Computed values

compound & symmetry & system & method & remark & result & observed \\
\hline
Sc$_2$ZnSiO$_6$ & P2$_1$/c & +1.5% shear strain between [100] and [010] & LDA & - & average electron effective mass 2.08 mₑ & - \\
Y$_5$Si$_3$C & P6$_3$/mcm & +2.4% uniaxial strain along [1-100] & PBE & - & mean transverse strain ε$_{trans}$ -0.620 % & - \\
InGaSe2 & R3m & -1.6% biaxial strain in the (0001) plane & PBEsol+D3(BJ) & - & volume per atom 24.5 Å3/atom & - \\
calcium manganese selenide CaMn$_2$Se$_4$ & Fd$\bar{3}$m & - & PBE & - & formation enthalpy -0.73 eV atom⁻¹ & - \\
TiGeSi & C2/c & - & r²SCAN & - & volume per atom 14.9 Å3/atom & - \\
AgAl & R-3m & +1.2% biaxial strain in the (0001) plane & PET-OMAD-S (machine-learned potential) & - & energy difference ΔE with respect to the unstrained lattice 3.873 meV atom⁻¹; direction-averaged in-plane stress σ$_{ip}$ (positive for tension) 2.915 GPa & - \\
TlInSSe & P4/mmm & - & PET-MAD-S 1.6 (machine-learned potential) & - & volume per atom 24.9 Å3/atom & - \\
lanthanum fluoride LaF$_3$ & P$\bar{3}$m1 & at 12 GPa & HSE06@PBE & doubtful & theoretical VBM–CBM gap 9.22 eV & LaF3 (P-3c1) at ambient pressure: band gap = 11.2 eV (at an unstated temperature) \\
magnesium indium aluminum oxide MgInAlO$_4$ & Imma & - & PBE & - & theoretical lowest direct bandgap 2.749 eV & - \\
NaGe$_2$N$_3$ & Cmc2$_1$ & -0.75% uniaxial strain along [010] & HSE06@PBE & - & theoretical VBM–CBM gap 3.64 eV & - \\
aluminum vanadium nitride Al$_3$V$_3$N$_8$ & P$\bar{6}$ & -1.6% uniaxial strain along [1-100] & MACE-MPA-0 (machine-learned potential) & - & volume per atom 12.8 Å3/atom & - \\
NbMo & Pm-3m & - & PBEsol & - & density of electronic states g(E) within roughly 0.2 eV on either side of the Fermi level 0.592 states/eV per atom; Fermi-surface average of v$_F$ 8.291 10⁵ m/s; directionally averaged bare plasma frequency 8.236 eV; (ρλ)_avg over directions 6.450 10⁻¹⁶ Ω m² & - \\
Na6SbPTe8 & Amm2 & - & PBE & - & formation enthalpy -0.50 eV atom⁻¹ & - \\
zirconium molybdenum sulfide ZrMoS$_5$ & Pm & at 2 GPa & PBE & doubtful: the cell's symmetry or starting geometry may have kept it from a lower structure & volume per atom 23.1 Å3/atom & - \\
gallium aluminum oxide GaAlO$_3$ & Cm & +0.75% biaxial strain in the (001) plane & PBEsol & - & theoretical VBM–CBM gap 3.04 eV & GaAlO3 (alloy, R-3c): band gap = 6.45 eV (film, XPS energy-loss onset) \\
cadmium zinc oxide Cd$_3$ZnO$_4$ & P1 & - & PBE & doubtful: the cells may differ in a second way, such as a distortion that only some of them made, so their differences needn't come from the stated change & volume per atom 13.1 Å3/atom & - \\
scandium tantalum indium carbide ScTaInC & P3m1 & P3m1 order with 33% unlike pairs & PBEsol & - & formation enthalpy -0.61 eV atom⁻¹ & - \\
Pd$_2$Co$_3$ intermetallic & R$\bar{3}$m & - & MACE-MPA-0 (machine-learned potential) & - & elastic modulus C$_{44}$ 81.64 GPa & - \\
iron nitride Fe$_3$N & P6$_3$22 & - & PBEsol & - & net spin moment 1.45 μB per atom & saturation moment per atom = 1.5 μB (ε) \\
WSeS & P$\bar{3}$m1 & +2.4% uniaxial strain along [1-100], other dimensions held & GFN1-xTB (tight binding) & - & theoretical lowest direct bandgap 1.138 eV & WSeS (alloy, P63/mmc): optical gap = 1.77 eV (1 layer, micro-photoluminescence peak) \\
Sr2Mn3F10 & C2/m & - & r²SCAN & - & net spin moment 0.00 μB per atom & - \\
potassium lithium copper bromide KLiCu$_2$Br$_6$ & I$\bar{4}$m2 & at 1.5 GPa & r²SCAN & - & lattice parameter along the a axis 7.074 Å; c lattice constant 10.20 Å; ρ 4.248 g/cm3; mean NN distance 2.639 Å; mean distance d$_{avg}$ of the 12 nearest atoms from the K site 3.561 Å & - \\
2H-SiC & P63mc & - & PBE & - & lattice parameter along the a axis 3.097 Å; c lattice constant 5.083 Å; ρ 3.155 g/cm3; mean NN distance 1.896 Å & a = 3.081, c = 5.039 Å (α, wurtzite), density = 3.2 g/cm³ (2H wurtzite, single crystal, X-ray density, X-ray diffraction) \\
lead calcium titanium oxide PbCaTi$_2$O$_6$ & I$\bar{4}$2m & - & WC & doubtful: it includes the strain energy of another functional's geometry & formation enthalpy -2.99 eV atom⁻¹ & - \\